Simulation summary

Compound; Symmetry; System; experimental value; Method; Remark; Result
NiSb3; Im-3; -; -; PBE; -; density of states within about 0.4 eV of the Fermi energy 0.511 states/eV per atom
thallium vanadium niobium oxide Tl₆VNbO₈; Amm2, orthorhombic; +0.8% biaxial strain parallel to (001); -; PET-OMAD-S (machine-learned potential); -; volume per atom 19.5 Å³ per atom
Ge₂SiN₄; Cc, monoclinic; +3.38% shear deformation between [010] and [001]; -; GLLB-SC; -; calculated energy gap 4.19 eV
ordered PbS₀.₇₅Se₀.₂₅; Cmmm, orthorhombic; +1.5% biaxial strain parallel to (001); -; PBE; -; "lattice constant a 8.703 angstrom; length of lattice vector b 12.31 angstrom; unit-cell parameter c 4.240 angstrom; crystallographic density Dx 7.343 g/cm³; average nearest-neighbor distance 3.028 angstrom; minimum first-shell coordination distance d_min of Se 3.080 angstrom"
Al5AsSb4; R3m; +2% biaxial strain in the (0001) plane; -; PBEsol; -; volume per atom 28.8 Å³ per atom
ordered Zr₀.₅Ti₀.₅Se₂; P2/m, monoclinic; +1% biaxial strain parallel to (100); -; LDA; -; "strain energy Es 1.855 meV atom⁻¹; mean in-plane normal stress in the tension-positive convention 1.361 GPa"
anti-NiAs-type NbN; -; -; -; PBE; -; "density of states within about 0.2 eV of the Fermi energy 0.206 states/eV per atom; Fermi velocity averaged over the Fermi surface 4.484 10⁵ m/s"
tin selenide SnSe; -; 2D sheet; -; MS2; -; VBM depth below vacuum 4.20 eV
ordered W₀.₅Mo₀.₅S₂; Cm, monoclinic; -; -; r2SCAN+D3(BJ); doubtful; conduction-band effective mass 0.63 mₑ
HfSiO₄; Cmmm, orthorhombic; -; HfSiO4 (I41/amd): Young's modulus 297 GPa (powder, nanoindentation); PBEsol; -; "Hill-averaged shear modulus GH 138.0 GPa; Young's modulus (Voigt–Reuss–Hill average) 351.7 GPa"
intermetallic NiAgIn; P3m1, trigonal; -2% [11̄00] uniaxial strain; -; rSCAN; -; density of states within about 0.2 eV of the Fermi energy 0.464 states/eV per atom
GeHf2C2Sn; P3m1; -; -; LDA; -; volume per atom 17.7 Å³ per atom
NbIrAl2; I-4m2; -; -; PET-OMat-S (machine-learned potential); -; bulk modulus 171 GPa
LaCuPS; P4/nmm, tetragonal; -; -; PBEsol; -; volume per atom 18.4 Å³ per atom
rubidium mercury cobalt fluoride RbHg₃CoF₉; P6̄c2, hexagonal; -; -; PBE+U; -; net magnetic moment μ 0.21 μ_B/atom
ordered PbZr₀.₅Ti₀.₅O₃; Pmm2, orthorhombic; starting from the Pm structure; -; PW91; -; calculated energy gap 2.22 eV
CsSnBrI2 perovskite; P4/mmm; +0.75% biaxial strain in the (001) plane; -; r2SCAN; -; volume per atom 46.3 Å³ per atom
rutile ZnF₂; -; +1.5% shear deformation between [001] and [100]; unstrained ZnF2 (P42/mnm): band gap 7.0 eV; PBEsol0; -; calculated Eg (direct) 6.697 eV
Mg4SSeTe2; P-42m; +0.5% biaxial strain in the (001) plane; -; MACE-MPA-0 (machine-learned potential); -; volume per atom 29.7 Å³ per atom
intermetallic NiAuSn₈; C222, orthorhombic; -; -; MACE-MPA-0 (machine-learned potential); -; lowest optical-branch frequency at the BZ center (negative for an imaginary mode) 34.11 cm⁻¹
Zn2SSe; P-4m2; -; -; HSE06@PBE; -; calculated energy gap 2.74 eV
ZnSiP2; R3m; -; -; PBEsol; -; volume per atom 18.9 Å³ per atom
ScPb2PTe6; Fm-3m; -; -; PET-MAD-S 1.6 (machine-learned potential); -; formation energy per atom 0.00 eV atom⁻¹
lithium copper oxide Li₂CuO₂; C2/c, monoclinic; -0.5% [100] uniaxial strain; unstrained Li2CuO2 (Immm): volume 9.62 Å³/atom (diffraction); PBEsol; -; volume per atom 10.2 Å³ per atom